A 2D sheet of 2H-SnS₂ (P3̄m1) (number of layers: 1) was studied in r2SCAN+D3(BJ)-ATM, where its valence band maximum below the vacuum level equals 7.11 eV. In the lab, SnS2 (P-3m1) shows an ionisation energy of 6.44 eV (single crystal, 300 K, slight surface contamination, possible band bending, XPS).

A sheet of MoSeS was studied in rSCAN, where its valence band maximum below the vacuum level equals 5.80 eV.

a (0 1 0)-oriented double perovskite TiLa₂MgO₆ surface (8.4 Å slab) was studied in DFT (LDA), where its valence band maximum below the vacuum level equals 6.18 eV.

Within DFT (LDA), a 2D sheet of InI (Cmcm) (number of layers: 1) is found to have a valence band maximum below the vacuum level of 5.15 eV.

Within PW91, a (112̄0)-oriented ZnSiN₂ surface (P3m1) (9.1 Å slab) is found to have a valence band maximum below the vacuum level of 5.08 eV.

Within DFT-PBEsol, a (112̄0)-oriented Hg₃SSeTe surface (P3m1) (6.7 Å slab) is found to have a valence band maximum below the vacuum level of 5.23 eV.

Within PW91, a (112̄0)-oriented In₂NAs surface (R3m) (3.9 Å slab) is found to have a valence band maximum below the vacuum level of 5.21 eV.

Within vdW-DF-cx, a (112̄0)-oriented SnPbSSe surface (R3m) (6.3 Å slab) is found to have a valence band maximum below the vacuum level of 4.34 eV.

a (0 1 0)-oriented Ta₂O₅ surface (Cmmm) (19.4 Å slab) was studied in DFT (LDA), where its valence band maximum below the vacuum level equals 5.91 eV.

A 2D sheet of Ga₃TeSe₂ was studied in rSCAN, where its valence band maximum below the vacuum level equals 5.92 eV.

a (1 1 0)-oriented Si₂N₂O surface (Cmc2₁) (18.7 Å slab) was studied in PBE+D3(BJ), where its valence band maximum below the vacuum level equals 6.47 eV.

A 2D sheet of BiSbTe₃ (Cm) (number of layers: 1) was studied in PBE+D3(BJ), where its valence band maximum below the vacuum level equals 5.10 eV.

a (0 0 1)-oriented baddeleyite-type TiO₂ surface (P2₁/c) (7.4 Å slab) was studied in DFT-r2SCAN, where its valence band maximum below the vacuum level equals 8.05 eV. Experiment gives TiO2 (P42/mnm) an ionisation energy of 7.57 eV (single crystal, (001) face, UPS work function plus XPS valence-band edge).

Within r2SCAN+D3(BJ)-ATM, a (1 0 0)-oriented HfO₂ surface (P4₂/nmc) (19.7 Å slab) is found to have a valence band maximum below the vacuum level of 5.87 eV.

A 2D sheet of beta-GaSe (P6₃/mmc) (layer count 3) was studied in r2SCAN+D3(BJ), where its valence band maximum below the vacuum level equals 5.58 eV. Measurements on GaSe (P-6m2) find an ionisation energy of 5.4 eV (ultraviolet photoemission in ultrahigh vacuum).

A 2D sheet of Si₃H (Br substitution at the outermost H sites) was studied in DFT-HSE06, where its valence band maximum below the vacuum level equals 5.80 eV.

Within PBE+D3(BJ), a 2D sheet of BiLiCl₄ (C2/m) (layer count 2) is found to have a valence band maximum below the vacuum level of 7.42 eV.

Within DFT-r2SCAN, a (112̄0)-oriented LaNaOSe surface (R3m) (8.0 Å slab) is found to have a valence band maximum below the vacuum level of 4.82 eV.

a (1 1 0)-oriented rock salt RbBr surface (Fm3̄m) (19.4 Å slab) was studied in PBE+D3, where its valence band maximum below the vacuum level equals 5.47 eV.

a (1 0 0)-oriented Mg₃F₂Br₄ surface (I4/mmm) (3.9 Å slab) was studied in WC, where its valence band maximum below the vacuum level equals 6.63 eV.

Within DFT (LDA), a 2D sheet of AlBN₂ is found to have a valence band maximum below the vacuum level of 5.49 eV.

a (112̄0)-oriented ordered Mg₀.₂₅Zn₀.₇₅O surface (P3m1) (8.2 Å slab) was studied in DFT-PBE, where its valence band maximum below the vacuum level equals 5.86 eV.

Within HSE06@PBE, a 2D sheet of r-BN (R3m) (layer count 5) (remark: doubtful) is found to have a valence band maximum below the vacuum level of 6.13 eV.

a (101̄0)-oriented CrF₃ surface (R3̄c) (7.1 Å slab) was studied in DFT-PBEsol, where its valence band maximum below the vacuum level equals 6.19 eV.

The point defect Se_Cl in a sheet of AlCl₃ (biaxial strain ε∥ = +1%, Se doping level 4.17%) was studied in HSE06@PBE, where its valence band maximum below the vacuum level equals 7.95 eV.

a (0 1 0)-oriented ordered Sb₂Se₀.₅Te₂.₅ surface (Cm) (8.5 Å slab) was studied in DFT-PBEsol, where its valence band maximum below the vacuum level equals 4.87 eV.

A 2D sheet of WSe₂ was studied in HSE06@PBE, where its valence band maximum below the vacuum level equals 5.25 eV.

Within DFT (LDA), a sheet of Ga2Te2ClI (P2/m) (4 layers) is found to have a valence band maximum below the vacuum level of 5.80 eV.

The (100) surface of ZnSnN2 (Pca21) (8.9 Å film) was studied in PBE+D3(BJ), where its valence band maximum below the vacuum level equals 5.07 eV.

Within DFT-PBEsol, a 2D sheet of 3R-MoS₂ (R3m) (number of layers: 1) is found to have a valence band maximum below the vacuum level of 5.99 eV. In the lab, MoS2 (2H monolayer, P63/mmc) shows an ionisation energy of 6.02 eV (monolayer, UPS).

Within DFT-PBE, a (112̄0)-oriented TiScCN surface (R3m) (6.2 Å slab) is found to have a valence band maximum below the vacuum level of 3.47 eV.

a (1 0 0)-oriented Cd₃SSeTe surface (Imm2) (8.9 Å slab) was studied in DFT-PBE, where its valence band maximum below the vacuum level equals 5.43 eV.